Computed values

PBEsol predicts that K2BaMo2O8 (R-3m) (-2% axial strain in the [1-100] direction) has an average volume per atom of 16.8 A^3/atom. MACE-MPA-0 (machine-learned potential) gives SnGeO2 (Pc) (remark: doubtful: it includes the strain energy of another functional's geometry) a ΔE_mix vs. Pca21 GeO and Pca21 SnO of -11.39 meV per atom. WC predicts that SrCa3S4 (Cmmm) (remark: doubtful) has an electron band mass of 0.41 m₀. vdW-DF-cx gives Mg2CdZn2S5 (R3m) a harmonic mean of the directional hole effective masses of 0.597 m₀. PBEsol gives BeZnSi2Sb4 (I-4) an electron band mass of 0.36 m₀. Measurements on unstrained MgTe (F-43m) find a band gap of 3.67 eV (2 K). HSE06 gives MgTe (F-43m) (+2% uniaxial strain along [001]) a computed direct gap Eg,dir of 3.199 eV. LDA gives Co2AlSi (Fm-3m) a Debye characteristic temperature from elastic data of 588.9 K. r²SCAN+rVV10 predicts that MgHfPd2 (Cmmm) has a DOS within ~0.4 eV of EF of 0.536 states/eV per atom.